Calculated properties

Q: What does r²SCAN give for PdSrSi [P2_13, no. 198]?
A: The bulk modulus is 74 GPa.

Task: estimate the r²SCAN result for InZr2H [I4/mcm, no. 140].
Answer: bulk modulus 114 GPa

Task: estimate the PBE result for WHfC2 [P6_3/mmc, no. 194].
Answer: bulk modulus 308 GPa

Task: estimate the r2SCAN+rVV10 result for BiRhPo [P2_13, no. 198].
Answer: bulk modulus 100 GPa

Task: estimate the r²SCAN result for RhRuScSb [F-43m, no. 216].
Answer: bulk modulus 180 GPa

Experiment gives MoB2 (P6/mmm) a bulk modulus of 317 GPa (powder, synchrotron XRD in a diamond anvil cell to 32.1 GPa).
Task: estimate the PBE result for α-MoB2 [P6/mmm, no. 191].
Answer: bulk modulus 304 GPa

Task: estimate the r²SCAN result for GaPtSc [P-62m, no. 189].
Answer: bulk modulus 137 GPa

Q: What does r2SCAN+rVV10 give for Tl2TeCl6 [Fm-3m, no. 225]?
A: The bulk modulus is 23 GPa.

Task: estimate the r²SCAN result for Al2CrV3C2 [P3m1, no. 156] (treated as non-magnetic).
Answer: bulk modulus 190 GPa

Q: What does r2SCAN+rVV10 give for Rb3HgBr5 [I4/mcm]?
A: The bulk modulus is 14 GPa.

Task: estimate the r²SCAN result for SrNaP [P-62m, no. 189].
Answer: bulk modulus 41 GPa

Task: estimate the PBE result for Ni6BeSi2 [P-62m].
Answer: bulk modulus 198 GPa

Task: estimate the PBE result for In3Ni2 [P-3m1, no. 164].
Answer: bulk modulus 94 GPa

Task: estimate the PBE result for Mn2WV [Fm-3m, no. 225].
Answer: bulk modulus 267 GPa

Q: What does r²SCAN give for SnTlSrNa [F-43m, no. 216]?
A: The bulk modulus is 29 GPa.

Task: estimate the PBE result for TiB [Pnma].
Answer: bulk modulus 207 GPa